Simulation summary

Within an estimate of Ce³⁺'s light (PBEsol ΔSCF and a learned potential's force constants), LaGdO₃ (Pnma, orthorhombic) (site: Gd) is found to have an estimated Stokes shift of Ce³⁺ of 0.24 eV and an estimated width of each of Ce³⁺'s two emission bands at 300 K of 207 meV. Within r2SCAN, with faces that a learned potential relaxed and DFT didn't, Sn₇O₈ (F4̄3m, cubic) is found to have a formation energy of a 5 nm particle, from slabs that a learned potential relaxed and DFT didn't of -1.293 eV per atom. Within HSE06, RbOs(PO₄)₂ (C2/m, monoclinic) is found to have a computed least direct gap of 2.46 eV. Within r2SCAN+rVV10, the (100) surface of rock-salt PbSe (Fm-3m) is found to have a semilocal electron affinity of 3.86 eV and a semilocal ionisation energy of 4.44 eV. Measurements on PbSe (Fm-3m) find an electron affinity of 4.2 eV. LiCuAl2Ge4N8 (P1) was studied in r2SCAN, where its shear modulus equals 105 GPa and its Young's modulus equals 263 GPa. Within r2SCAN, Y2O2S (Immm) is found to have a shear modulus of 36 GPa and a Young's modulus of 97 GPa. Ca₂Eu(BO₃)₂ (C2/c, monoclinic) was studied in r2SCAN (remark: the magnetic order is undecided), where its largest atomic moment equals 6.71 μB, its magnetisation equals 0.61 T and its lead of parallel spins over the best other order equals 0.0 meV per magnetic atom. A (012) slab of Rb₆Cu₃MnTa₂Se₄S₈ (Fddd, orthorhombic) was studied in r2SCAN, where its surface energy equals 0.21 J/m2. BaMg₂Ga₂N₄ (P4/m, tetragonal) was studied in r2SCANh, where its net magnetic moment equals 0.00 μB/atom. Within r2SCAN, SnV₂O₇ (Pa3̄, cubic) is found to have a formation energy of -2.30 eV/atom. Ba₄Bi₂O (I4mm, tetragonal) was studied in r2SCAN, where its shear modulus equals 20 GPa and its Young's modulus equals 49 GPa. Within r2SCAN, Ba₆SrNi₂W₃O₁₈ (P3̄m1, trigonal) is found to have a density of 7.32 g/cm³, an energy above competing phases of 16 meV/atom and a cohesive energy of 6.01 eV/atom. Al(IO₃)₃ (P6₃, hexagonal) was studied in r2SCAN, where its density equals 4.95 g/cm³, its energy above competing phases equals -49 meV/atom and its cohesive energy equals 3.40 eV/atom. Ga₄Al₅Sb₉ (C2, monoclinic) was studied in r2SCAN+rVV10, where its bulk modulus equals 57 GPa. bixbyite-type Zr₂ON₂ (Ibca, orthorhombic) was studied in r2SCAN, where its electronic permittivity by r2SCAN equals 7.26. In on Sn's site in SnIrBr5 (P21) was studied in the study of a defect (r2SCAN+rVV10, against HSE06's band edges), where its defect's formation energy in mid-gap, under the growth that favours it equals 1.21 eV. P on S's site in GaSBr (Pca21) was studied in r2SCAN+rVV10, against HSE06's band edges, where its defect's deepest level, from the nearer band edge equals 1.43 eV, its defect's donor level, below the conduction-band bottom equals 3.02 eV and its dopant acceptor level above the valence-band top equals 1.43 eV. CsTh₂Sb₃ (P3̄m1, trigonal) was studied in r2SCAN+rVV10, where its bulk modulus equals 40 GPa. Within r2SCAN, a (021) slab of La₅RhSn₄ (Cmcm, orthorhombic) is found to have a surface energy of 0.78 J/m2. A (301) slab of Na₂MgSiTe₄ (I4̄, tetragonal) was studied in r2SCAN+rVV10 (remark: perhaps lowered by a distortion), where its surface energy equals 0.38 J/m2. ZnAl₂SiN₄ (Pmc2₁, orthorhombic) was studied in r2SCAN, where its formation energy equals -1.30 eV/atom. Ra₃Ge₄Se (I4/mcm, tetragonal) was studied in r2SCANh, where its net magnetic moment equals 0.00 μB/atom. Within HSE06, Bi5HfO7(NO3)4F (P1) is found to have a computed least direct gap of 3.98 eV and a computed band gap with spin-orbit coupling of 3.00 eV. Bi2MoO5Cl2 (C2/m) was studied in r2SCAN+D4, where its density equals 6.48 g/cm³. Within r2SCAN, Sc₃Rh₅B₂ (P4/mbm, tetragonal) is found to have a density of 8.08 g/cm³, a cohesive energy of 6.09 eV/atom and a states at Fermi level of 0.356 per eV per atom. Zr2Sb2N (P-3m1) was studied in r2SCAN, where its volume equals 21.3 Å³/atom. Within r2SCAN, pyrochlore Ca₂Ir₂O₇ is found to have a volume of 12.0 Å³/atom. Within r2SCAN, G-phase Ta₆Ni₁₆Ge₇ is found to have a volume of 12.5 Å³/atom. In₄GeS₃ (I4/mmm, tetragonal) was studied in HSE06, where its computed band gap equals 0.00 eV. Within r2SCAN, LaCuSb (P6₃/mmc, hexagonal) (elements: metals) (remark: another defect is cheaper) is found to have an energy of the cheapest swap of two unlike atoms of 2.61 eV. Within the study of a defect (r2SCAN+rVV10, against HSE06's band edges), a Hᵢ center in MgAl₂GeSb₄ (I4̄2m, tetragonal) is found to have a defect's formation energy in mid-gap, under the growth that favours it of 1.72 eV. A (101) slab of Li₂Pt₂Ga₃Si (P4̄m2, tetragonal) was studied in r2SCAN, where its surface energy equals 0.67 J/m2.